| formula | space group | system | method | remark | result | measured |
|---|---|---|---|---|---|---|
| 211 MAX phase chromium aluminum carbide | - | - | SCAN | in its own antiferromagnetic order | magnetic moment 0.00 Bohr magnetons per atom | - |
| cesium manganese bromide | P6₃/mmc | - | BEEF-vdW | - | cell volume per atom 36.0 A^3/atom | volume = 32.76 Å³/atom (diffraction) |
| cubic Laves phase LaAl2 | Fd-3m | - | HSE06 | - | E_f -0.57 eV atom⁻¹ | formation enthalpy = -36 kcal/mol (298 K) |
| LBO (LiB3O5) | Pna21 | on the r2SCAN structure | G₀W₀@HSE06 | - | computed energy band gap 10.46 eV | band gap = 7.78 eV (298 K, direct) |